Simulation summary

ZnMg₃O₄ (P4̄3m) by GGA-PBEsol -> calculated band gap 2.68 eV
Al₄PAs₂Sb (P4̄2m) by HSE -> calculated band gap 1.24 eV
AgAu₃ (Fmmm) by mBEEF -> calculated band gap 0.00 eV
CuAlBr4 (I-4) by DFT-LDA -> calculated band gap 2.30 eV; vs experiment: CuAlBr4 (P-42c): optical gap 4.39 eV (powder, diffuse reflectance onset)
M'-type TaLuO₄, +2.4% biaxial strain parallel to (100), zero out-of-plane strain by HSE -> calculated band gap 5.90 eV
Al₄PAsSb₂ (P3m1) by HSE -> calculated band gap 0.99 eV
Be3Hg2ZnS6 (P3m1), -3.6% biaxial strain in the (0001) plane by TASK -> calculated band gap 0.43 eV
Ca₂MgS₃ (Immm) by HSE -> calculated band gap 3.62 eV
ZnRbP (P4/nmm) by r²SCAN0 -> calculated band gap 1.83 eV
scheelite NbLuO₄ by HSE -> calculated band gap 5.50 eV
LiHfNO (Pmmn) by GGA-PBEsol -> calculated band gap 1.89 eV
Ga₂SrH₂ (P3̄m1) by HSEsol -> calculated band gap 0.00 eV
MgWF6 (Fm-3m) by GGA-PBEsol -> calculated band gap 0.00 eV
PbGeSi6 (R3m) by MN12-SX -> calculated band gap 0.39 eV
Ga₃NAs₂ (P3m1), +2.4% biaxial strain parallel to (101̄0), zero out-of-plane strain by HSE -> calculated band gap 0.00 eV
PbMg4TeS2Se2 (Cm) by SOGGA -> calculated band gap 1.33 eV